DFT results

Task: estimate the r2SCAN result for Sc$_{5}$FePo$_{6}$ in P$\bar{3}$1m (remark: not the ground state).
Answer: total magnetic moment per atom 0.26 μB per atom

Q: What does HSE06 give for AcCuTeO$_{6}$ in P312?
A: The total magnetic moment per atom is 0.22 μB per atom.

Q: What does PBEsol give for L10 CoPt in P4/mmm?
A: The total magnetic moment per atom is 1.10 μB per atom.
In experiments on it, the net moment is 1.2 μB/atom.

Task: estimate the rVV10 result for VOCl in C2/m.
Answer: total magnetic moment per atom 0.67 μB per atom

Q: What does PBEsol give for TiVCo$_{2}$As$_{2}$ in P$\bar{4}$m2?
A: The total magnetic moment per atom is 0.16 μB per atom.

Task: estimate the LDA result for BaVNiAs$_{2}$ in I$\bar{4}$m2.
Answer: total magnetic moment per atom 0.20 μB per atom

Q: What does r2SCAN give for CdGdNiGe$_{2}$ in F222?
A: The total magnetic moment per atom is 1.41 μB per atom.

Q: What does LDA give for Ir$_{2}$Cu$_{2}$Ni in R$\bar{3}$m?
A: The total magnetic moment per atom is 0.00 μB per atom.

Q: What does r2SCAN+SOC give for CrFeF6 in R-3 (remark: not the ground state)?
A: The total magnetic moment per atom is 1.00 μB per atom.

Q: What does HSE06 give for FeNi$_{4}$Ge$_{3}$ in P4/mmm?
A: The total magnetic moment per atom is 0.57 μB per atom.

Task: estimate the BEEF-vdW result for Y$_{2}$TiNbGe$_{2}$ in P$\bar{4}$m2.
Answer: total magnetic moment per atom 0.00 μB per atom

Task: estimate the optB86b-vdW result for 1T-VS$_{2}$ ([11$\bar{2}$0], [0001] shear strain component = +2.25%).
Answer: total magnetic moment per atom 0.19 μB per atom

Task: estimate the PBEsol+SOC result for wolframite-type NiMoO$_{4}$ (biaxially strained by -3% in the (001) plane) (remark: not the ground state).
Answer: total magnetic moment per atom 0.33 μB per atom

Task: estimate the r2SCAN result for Mn$_{2}$CoSn in F$\bar{4}$3m (biaxially strained by +2% in the (111) plane) (remark: doubtful: a reported test of magnetic order or of stability may not show what is said of it).
Answer: total magnetic moment per atom 2.25 μB per atom
In the lab, unstrained Mn2CoSn (F-43m) shows a saturation moment per atom of 0.745 μB (polycrystal, 5 K, SQUID).

Q: What does TM give for InGeCrF$_{6}$ in P3?
A: The total magnetic moment per atom is 0.33 μB per atom.

Q: What does r2SCAN+D3(BJ) give for CsOsF$_{6}$ in R$\bar{3}$m ([1$\bar{1}$00], [11$\bar{2}$0] shear strain component = +1.2%)?
A: The total magnetic moment per atom is 0.38 μB per atom.

Task: estimate the DD-r2SCANH result for Sr$_{2}$MnSnO$_{6}$ in I4/m (biaxially strained by -2.4% in the (001) plane).
Answer: total magnetic moment per atom 0.30 μB per atom

Task: estimate the WC result for Rb$_{2}$V$_{2}$Br$_{3}$Cl$_{3}$ in Pm (remark: not the ground state).
Answer: total magnetic moment per atom 0.60 μB per atom

Task: estimate the N12 result for FePdPt$_{2}$ in P4/mmm (uniaxial [110] strain of +0.75%).
Answer: total magnetic moment per atom 1.05 μB per atom

Q: What does PBEsol give for Nd$_{3}$SrN in Pm$\bar{3}$m?
A: The total magnetic moment per atom is 2.53 μB per atom.

Q: What does N12 give for Al2Co3RhNi2 in Fmmm?
A: The total magnetic moment per atom is 0.55 μB per atom.

Q: What does rev-vdW-DF2+U give for VIn3O4Cl4 in Fmm2?
A: The total magnetic moment per atom is 0.17 μB per atom.

Task: estimate the AM05+SOC result for PtCo$_{2}$Pd in P4mm (cell parameters taken from FeCo$_{2}$Pd).
Answer: total magnetic moment per atom 0.97 μB per atom

Task: estimate the HSE06 result for BaTiMnSb$_{2}$O in Pmmm (remark: doubtful: the cells may be in different spin or electronic states, so their differences needn't come from the stated change).
Answer: total magnetic moment per atom 0.53 μB per atom